compound & space group & system & measured & theory & calculated band gap [eV] \\
\hline
MoI$_{2}$ (molybdenum diiodide) & Cmce & - & - & r2SCAN+rVV10, corrected for spin-orbit coupling & 1.8 \\
KGaSnSe$_{4}$ & I222 & r2SCAN+rVV10 optimized structure & KGaSnSe4 (γ, cubic, Pa-3): band gap 2.1 eV & G0W0@r2SCAN, plus r2SCAN's shift by spin-orbit coupling & 3.2 \\
anduoite (ruthenium diarsenide) & - & single point on the r2SCAN geometry & optical gap 0.8 eV (powder, 295 K, approximate, diffuse reflectance) & G0W0@r2SCAN & 0.9 \\
monoclinic bismuth oxide & - & single point on the r2SCAN geometry & band gap 2.9 eV & G0W0@r2SCAN, plus r2SCAN's shift by spin-orbit coupling & 3.3 \\
Ba2YTaO6 & Fm-3m & - & band gap 4.6 eV (powder, diffuse reflectance) & PBE0 & 5.8 \\
wurtzite gallium nitride & - & - & band gap 3.36 eV (bulk) & r2SCAN & 2.4 \\
orpiment (arsenic trisulfide) & - & r2SCAN+rVV10 optimized structure & band gap 2.5 eV (monoclinic) & G0W0@HSE06 & 3.2 \\
Tl$_{2}$Te (thallium(I) telluride) & C2/c & - & - & vdW-DF3-opt2 & 0.5 \\
diopside (calcium magnesium metasilicate) & - & - & - & HSEsol & 7.0 \\
dimorphite (tetraarsenic trisulfide) & - & - & - & r2SCAN0 & 3.9 \\
alpha-strontium phosphate & R$\bar{3}$m & - & - & HSE06 & 7.4 \\
CeRhAs & Pnma & - & - & HSEsol & 0.0 \\